TaRuSb (F-43m): theory against experiment

Lattice constant a: measured: 6.135 Å (experimental value quoted from Evers et al.) | calculated: DFT-r2SCAN 6.154 Å; DFT-PBEsol 6.123 Å; DFT-PBE 6.181 Å